Simulation summary

In the lab, TlSe (I4/mcm) shows a Debye temperature of 180 K (tetragonal). With r²SCAN, we obtain for tetragonal TlSe a speed of sound for longitudinal waves of 2.34 km s⁻¹, a transverse acoustic velocity of 1.26 km s⁻¹ and a ΘD of 134 K. Calculations on EuAuSb (space group P6₃/mmc) with revPBE+D3 yield a speed of sound for longitudinal waves of 3.14 km s⁻¹, a transverse acoustic velocity of 1.78 km s⁻¹ and a ΘD of 199 K. Measurements on Cr2AlC (P63/mmc) find a longitudinal speed of sound of 7550 m/s (211 MAX phase), a transverse speed of sound of 4.45 km/s (polycrystal, ultrasonic speeds of sound) and a Debye temperature of 644 K (211 MAX phase, from elastic constants). Calculations on Cr₂AlC MAX phase (space group P6₃/mmc) with BLYP yield a speed of sound for longitudinal waves of 7.71 km s⁻¹, a transverse acoustic velocity of 4.71 km s⁻¹ and a ΘD of 684 K. With LAK, we obtain for CrP₄ (space group C2/c) a speed of sound for longitudinal waves of 7.74 km s⁻¹, a transverse acoustic velocity of 4.80 km s⁻¹ and a ΘD of 609 K. Experiment gives CuInS2 (I-42d) a Debye temperature of 273 K (T -> 0 K). Calculations on roquesite (CuInS₂) with r²SCAN yield a speed of sound for longitudinal waves of 4.81 km s⁻¹, a transverse acoustic velocity of 2.39 km s⁻¹ and a ΘD of 285 K. As measured, Cu2GeS3 (Cc) has a longitudinal speed of sound of 5.66 km/s (298 K, ultrasonic) and a Debye temperature of 254 K (300 K). With revTPSS, we obtain for monoclinic Cu₂GeS₃ (space group Cc) a speed of sound for longitudinal waves of 5.15 km s⁻¹, a transverse acoustic velocity of 2.63 km s⁻¹ and a ΘD of 329 K. In experiments on AgGaS2 (I-42d), the Debye temperature is 255 K (single crystal). With BEEF-vdW, we obtain for chalcopyrite AgGaS₂ (space group I-42d) a speed of sound for longitudinal waves of 4.23 km s⁻¹, a transverse acoustic velocity of 2.06 km s⁻¹ and a ΘD of 241 K. Calculations on LaCoGe₃ (space group I4mm) with PBE+D3 yield a speed of sound for longitudinal waves of 4.94 km s⁻¹, a transverse acoustic velocity of 2.82 km s⁻¹ and a ΘD of 354 K. Calculations on GdAgGe (space group P-62m) with GGA-PBE yield a speed of sound for longitudinal waves of 4.03 km s⁻¹, a transverse acoustic velocity of 2.32 km s⁻¹ and a ΘD of 275 K. Measurements on Zn (P63/mmc) find a longitudinal speed of sound of 4187 m/s (293 K), a transverse speed of sound of 2.44 km/s (298 K) and a Debye temperature of 234 K (hexagonal). Calculations on hexagonal close-packed Zn with r2SCAN+rVV10 yield a speed of sound for longitudinal waves of 4.42 km s⁻¹, a transverse acoustic velocity of 2.48 km s⁻¹ and a ΘD of 333 K. Measurements on Nb3Sn (Pm-3n) find a Debye temperature of 228 K (calorimetric, low-temperature limit). Calculations on A15 Nb₃Sn (space group Pm-3n) with vdW-DF3-opt2 yield a speed of sound for longitudinal waves of 4.93 km s⁻¹, a transverse acoustic velocity of 1.94 km s⁻¹ and a ΘD of 247 K. As measured, Ti2O3 (R-3c) has a longitudinal speed of sound of 8.523 km/s (α-Al2O3 type, 300 K, Hill average of single-crystal constants, ultrasonic pulse), a transverse speed of sound of 4.543 km/s (α-Al2O3 type, 296 K, Hill average of single-crystal constants, ultrasonic pulse) and a Debye temperature of 674 K (calorimetric, specific heat). With BLYP, we obtain for corundum-type Ti₂O₃ a speed of sound for longitudinal waves of 8.45 km s⁻¹, a transverse acoustic velocity of 4.41 km s⁻¹ and a ΘD of 664 K. Experiment gives Ba4Ag3Ge20 (Pm-3n) a Debye temperature of 323 K (type-I clathrate, calorimetric, heat capacity). Calculations on Ba₄Ag₃Ge₂₀ (space group Pm-3n) with r2SCAN+D3 yield a speed of sound for longitudinal waves of 4.06 km s⁻¹, a transverse acoustic velocity of 2.14 km s⁻¹ and a ΘD of 248 K. In experiments on NaCl (Fm-3m), the longitudinal speed of sound is 4.5 km/s (halite, isotropic polycrystalline average), the transverse speed of sound is 2.71 km/s (rock salt) and the Debye temperature is 281 K (rock salt). Calculations on rock-salt NaCl (space group Fm-3m) with BEEF-vdW yield a speed of sound for longitudinal waves of 4.61 km s⁻¹, a transverse acoustic velocity of 2.71 km s⁻¹ and a ΘD of 313 K. When CuZn (Pm-3m) is measured, the Debye temperature is 299 K. Calculations on β-brass (CuZn) (space group Pm-3m) with GGA-PBE yield a speed of sound for longitudinal waves of 4.40 km s⁻¹, a transverse acoustic velocity of 2.00 km s⁻¹ and a ΘD of 247 K. Experiment gives TlBr (Pm-3m) a longitudinal speed of sound of 2.142 km/s (CsCl type, single crystal, 298 K, Hill average of single-crystal constants, ultrasonic pulse), a transverse speed of sound of 1.096 km/s (CsCl type, single crystal, 298 K, Hill average of single-crystal constants, ultrasonic pulse) and a Debye temperature of 114 K (from elastic constants). With r²SCAN, we obtain for CsCl-type TlBr a speed of sound for longitudinal waves of 2.27 km s⁻¹, a transverse acoustic velocity of 1.18 km s⁻¹ and a ΘD of 123 K.